DFT results

When a 2D sheet of SnSSe is calculated with HSE06@PBE, the computed band-gap energy is 1.63 eV.
We ran DFT (LDA) on a sheet of MnS2 (remark: not the ground state) and found that its computed band-gap energy is 0.00 eV.
We ran DFT-r2SCAN on a 2D sheet of VWMoS6 (constrained to the NbWMoS6 lattice) and found that its computed band-gap energy is 0.00 eV.
When Sn2GeC7 (Imm2) is calculated with DFT (LDA), the computed band-gap energy is 0.00 eV.
When CdHgS2 (R3m) is calculated with revPBE, the computed band-gap energy is 0.28 eV.
We ran DFT-r2SCAN on KCuH3 (Pm-3m, No. 221) and found that its computed band-gap energy is 0.00 eV.
When TaNbO5 (Pmn21) (+0.75% biaxial strain in the (010) plane) is calculated with DFT-PBEsol, the computed band-gap energy is 1.96 eV.
We ran DFT-PBEsol on ordered TiSi0.5Ge0.5 (P2/m, No. 10) (-3.6% [100] uniaxial strain) and found that its computed band-gap energy is 0.00 eV.
We ran HSE06@PBE on Ge2InSbTe5 (Cm, No. 8) and found that its computed band-gap energy is 0.53 eV.
When ordered Cd0.5Zn0.5S0.75Se0.25 (P3m1, No. 156) (under biaxial strain of +1.5% in the (0001) plane, other dimensions fixed) is calculated with B3LYP, the computed band-gap energy is 2.12 eV.
We ran r2SCAN+rVV10 on InBN2 (R3) (at 2.5 GPa) and found that its computed band-gap energy is 0.24 eV.
When CaLuB6C6 (R3m, No. 160) is calculated with PBE+D3, the computed band-gap energy is 0.00 eV.
We ran rev-vdW-DF2 on ordered GeS0.5Se0.5 (Pmn2_1, No. 31) (-1% [100] uniaxial strain) and found that its computed band-gap energy is 0.79 eV. Measurements on unstrained GeS0.5Se0.5 (alloy, Pnma) find a band gap of 1.28 eV (optical absorption).
We ran HSE06@PBE on tetragonal NaNbO3 (P4/mbm, No. 127) and found that its computed band-gap energy is 3.57 eV. As measured, NaNbO3 (Pbcm) has a band gap of 3.4 eV (approximate typical value).
When a 2D sheet of As2S3 is calculated with r2SCAN+D3(BJ), the computed band-gap energy is 2.48 eV.
We ran DFT-r2SCAN on Zn5Se3Te2 (Imm2) (-1% uniaxial strain along [001]) and found that its computed band-gap energy is 1.37 eV.
We ran LDA (VWN) on AgInI2 (I4/mcm, No. 140) ((110) in-plane biaxial strain of +2%) and found that its computed band-gap energy is 0.88 eV.
We ran DFT-r2SCAN on Sr3ZrTi2O9 (Cmmm, No. 65) ((001) in-plane biaxial strain of -2.25%) and found that its computed band-gap energy is 2.62 eV.
When Sb2O5 (P2_1/c, No. 14) ((100) in-plane biaxial strain of -1.6%) is calculated with DFT-HSE06, the computed band-gap energy is 2.05 eV. As measured, Sb2O5 (phase not stated) has a band gap of 3.0 eV (anodic passive film on the metal).
We ran DFT-PBEsol on CoFe (Cmmm, No. 65) (at a pressure of 2 GPa) and found that its computed band-gap energy is 0.00 eV. As measured, CoFe (phase not stated) at ambient pressure has a band gap of 0 eV (metallic, no gap).
We ran rVV10 on ordered W0.75Mo0.25SeTe (Pm, No. 6) (sheared by +2.4% between the [001] and [010] axes) and found that its computed band-gap energy is 0.00 eV.
When MoPt (P-6m2) (-2% biaxial strain in the (0001) plane) is calculated with WC, the computed band-gap energy is 0.00 eV.
When Pd4Ni3 (R-3m, No. 166) ((0001) in-plane biaxial strain of +3%) is calculated with r2SCAN+rVV10, the computed band-gap energy is 0.00 eV.
When HfWO5 (I4mm, No. 107) (at a pressure of 3 GPa) is calculated with DFT-PBEsol, the computed band-gap energy is 1.54 eV.